We ran AM05 on Au3Ag2Cu7 (P-4m2, #115) (remark: doubtful) and found that its DOS near E_F (about ±0.4 eV) is 0.247 states/eV per atom.

When SnSi3O8 (C2) (-3.6% biaxial strain in the (001) plane) is calculated with PBEsol, the average electron effective mass is 0.70 m0.

We ran revTPSS on NbW3 (Cmmm, #65) and found that its DOS near E_F (about ±0.2 eV) is 0.402 states/eV per atom.

When In3GaTe2Se2 (C2, #5) (under uniaxial strain of -2.4% in the [001] direction) is calculated with LDA, the calculated bandgap energy is 0.23 eV.

We ran PBEsol on SrSnTe3 (P63/mmc, #194) (remark: without LO-TO splitting) and found that its ω_max(Γ) is 168 cm⁻¹.

We ran PET-MAD-S 1.6 (machine-learned potential) on AuInS2 (P3m1, #156) (remark: without LO-TO splitting) and found that its ω_max(Γ) is 308 cm⁻¹.

When a sheet of MgCdCl4 is calculated with TPSS, the electron affinity (EA) is 3.59 eV.

We ran PBE on Pt2Bi3Sb (P21, #4) and found that its DOS near E_F (about ±0.4 eV) is 0.324 states/eV per atom.

We ran LDA on Nb4CN3 (Amm2, #38) (ordered P-6m2 structure) and found that its DOS near E_F (about ±0.4 eV) is 0.340 states/eV per atom and its energy relative to the ordered Cmm2 structure is -0.992 meV/atom.

When GaAlO3 (Pnma) is calculated with r2SCAN+D4, the calculated bandgap energy is 3.49 eV. When GaAlO3 (alloy, R-3c) is measured, the band gap is 6.45 eV (film, XPS energy-loss onset).

We ran HSE06 on ScPb2TaO6 (Pmm2, #25) (ε_biax = +0.5% in the (001) plane) and found that its calculated bandgap energy is 3.51 eV.

We ran PBE on MgSbF5 (P21/c, #14) (ε_biax = +0.8% in the (010) plane) and found that its E(ε) − E(0) is 0.081 meV/atom and its average in-plane stress (tensile positive) is 0.534 GPa.